{"formula": "NaLi₂Ge", "sg": "Fm3̄m", "xc": "r2SCAN", "width of the clear window above the lowest plasmon [eV]": 0.69, "width of the hyperbolic range of photon energy [eV]": 0.00, "chroma C*": 54, "lightness L*": 44, "redness a*": 54, "yellowness b*": -8}
{"formula": "LaSe2", "sg": "P21/c", "xc": "r2SCAN", "computed band gap [eV]": 0.53, "measured": "LaSe2 (P21/c): band gap = 1.06 eV (film, optical transmission)"}
{"formula": "CsAgCl₂", "sg": "I4̄m2", "case": "temperature: 300", "xc": "PET-OMAD, anharmonic (SCPH) (on a structure that the potential relaxed and DFT didn't)", "lowest static frequency in the superlattice at 300 K by SCPH in a learned potential [cm⁻¹]": 20, "static frequency of the softest mode that doubles the cell at 300 K by SCPH in a learned potential [cm⁻¹]": 28, "static frequency of the lowest optical mode at Γ, if it's polar, at 300 K by SCPH in a learned potential [cm⁻¹]": 42, "anharmonicity σ at 300 K by SCPH in a learned potential": 0.45, "vibrational free energy at 300 K by SCPH in a learned potential [meV per atom]": -71.8, "temperature from which it is stable by SCPH in a learned potential [K]": 0.0}
{"formula": "ScCo₂B₂", "sg": "I4/mmm", "xc": "PBEsol", "phonon-limited resistivity at 300 K [μΩ cm]": 9.5}